Q: What does GGA-PBEsol give for tetragonal GaAl<sub>2</sub>P<sub>3</sub> in I-4m2?
A: The VRH shear modulus G is 47.95 GPa, the Hill-averaged Young's modulus is 121.3 GPa, the single-crystal elastic constant C11 is 159.7 GPa, the single-crystal elastic constant C12 is 34.79 GPa and the single-crystal elastic constant C13 is 64.24 GPa.

Q: What does GGA-PBEsol give for wurtzite GaN in P63mc?
A: The VRH shear modulus G is 106.7 GPa, the Hill-averaged Young's modulus is 269.3 GPa, the single-crystal elastic constant C11 is 342.8 GPa, the single-crystal elastic constant C12 is 127.3 GPa and the single-crystal elastic constant C13 is 93.05 GPa.
When it is measured, the shear modulus is 121 GPa (wurtzite, single crystal, indentation), the Young's modulus is 295 GPa (nanoindentation), the C11 is 377 GPa (hexagonal, single crystal), the C12 is 141 GPa (wurtzite, 300 K) and the C13 is 106 GPa (single crystal, 300 K).

Task: estimate the PET-OMat-S (machine-learned potential) result for SrTiNi2Zn in Amm2.
Answer: VRH shear modulus G 20.24 GPa, Hill-averaged Young's modulus 53.72 GPa, Poisson's ratio ν<sub>H</sub> in the Hill approximation 0.327, polycrystalline longitudinal sound velocity 3.747 km s⁻¹, transverse acoustic velocity v<sub>T</sub> in polycrystalline form 1.900 km s⁻¹ and elastic Debye temperature θ<sub>D</sub> 238.2 K

Q: What does MACE-MPA-0 (machine-learned potential) give for CrNbCN in P4/mmm (remark: not the ground state)?
A: The VRH shear modulus G is 107.6 GPa, the Hill-averaged Young's modulus is 275.6 GPa, the single-crystal elastic constant C11 is 336.2 GPa, the single-crystal elastic constant C12 is 166.5 GPa, the single-crystal elastic constant C13 is 106.0 GPa and the single-crystal elastic constant C33 is 460.4 GPa.